[PBE0] Ge2 Ni2 Ti1 Zr1 (P-4m2): calculated energy gap = 1.5 eV
[DFT (r2SCAN)] Ca1 Ge1 Mg1 (P31m), neutral Mg vacancy, 27-atom simulation cell: calculated widest band gap in the vicinity of the Fermi level = 0.362 eV, calculated energy gap between occupied and unoccupied states = 0.000 eV
[hybrid DFT (HSE06)] As4 Ga1 In7 P4 (Pmm2): calculated widest band gap in the vicinity of the Fermi level = 0.911 eV, calculated energy gap between occupied and unoccupied states = 0.911 eV
[DFT-PBEsol] FeIr3 (Pm-3m), Ga substituting for Fe, 1 in 8 (remark: doubtful: differences from other cells or methods may come from unequal k-meshes, smearings or other settings): electronic DOS in a window of about ±0.4 eV centered on the Fermi energy = 1.128 states/eV per atom, near-EF spin polarization = 15.50 %, total spin magnetic moment of the cell = 10.18 Bohr magnetons, largest local magnetic moment (spin contribution) = 2.483 Bohr magnetons
[r²SCAN+rVV10] NiO (P42/mmc): atomic volume = 10 Å^3/atom; vs experimental value: NiO (Fm-3m): volume = 9.08 Å³/atom (diffraction)
[DFT (LDA)] Mo1 S3 Se1 W1 (P-6m2), vanadium-for-W substitution (site 2 of 2), 1 of 6 replaced (remark: doubtful): total spin magnetic moment of the cell = 0.194 Bohr magnetons, largest local magnetic moment (spin contribution) = 0.098 Bohr magnetons
[HISS] F1 H3 K2 Mg1(001) surface (Immm), 13.3 Å thick layer: calculated minimum vertical band gap = 4.364 eV
[DFT-PBEsol] Ga1 La4 Sn3 (Pmm2), Si-for-Ga substitution, 1 of 4 replaced: ΔE_sub = -0.2 eV